Calculated properties

| Formula | Space group | Theory | Volume [Å³ per atom] | experimental value |
|---|---|---|---|---|
| SrLu2Al2O7 | I4/mmm | PBE0 | 10.8 | - |
| manganese cobalt germanide Mn2CoGe2 | Pmma | r²SCAN | 14.3 | - |
| K2SnS2 | P21/m | r2SCAN+rVV10 | 34.5 | - |
| PaNiSi | P-6m2 | r²SCAN | 17.6 | - |
| FeClF2 | Cc | r2SCAN+U | 16.3 | - |
| potassium chromium oxide KCr2O4 | C2/m | GGA-PBE | 13.3 | - |
| lithium barium manganese arsenide Li3Ba2Mn3As5 | I-4m2 | r²SCAN | 22.0 | - |
| europium orthosilicate (Eu2SiO4) | C2221 | r2SCAN+rVV10 | 14.2 | Eu2SiO4 (Pnma): volume 14.10 Å³/atom (diffraction) |